PBEsol+SOC gives HfPt5 [Cmmm] a density of electronic states g(E) within roughly 0.2 eV on either side of the Fermi level of 0.706 states/eV per atom.
DFT-r2SCAN gives TiNbC2 [#187] an atomic volume of 12.6 Å^3/atom.
DFT-HSE06 predicts that Hf2CSn [#166] has a theoretical energy band gap of 0.00 eV.
DFT-HSE06 gives AuNi3 [#221] a lowest ω_opt(Γ) (< 0 if imaginary) of 141.8 cm⁻¹.
DFT-PBEsol predicts that GaAlNAs [#160] (using the GaAlNP cell parameters) has a theoretical energy band gap of 0.00 eV.
M06-SX predicts that TaTiNbAu [#99] has a theoretical energy band gap of 0.00 eV.
DFT-r2SCAN predicts that Ba3GeSn2O9 [P-3m1] (on the lattice of Ba3PbSn2O9) (remark: without LO-TO splitting) has a highest phonon wavenumber at q = 0 (without LO–TO splitting) of 640 cm⁻¹.
DFT-HSE06 gives ordered Cd0.2Zn0.8S [#160] (using the CdZn4Se5 cell parameters) a theoretical energy band gap of 2.25 eV. Measurements on Cd0.2Zn0.8S (alloy, F-43m) find a band gap of 3.25 eV (film, 190 nm, optical absorption).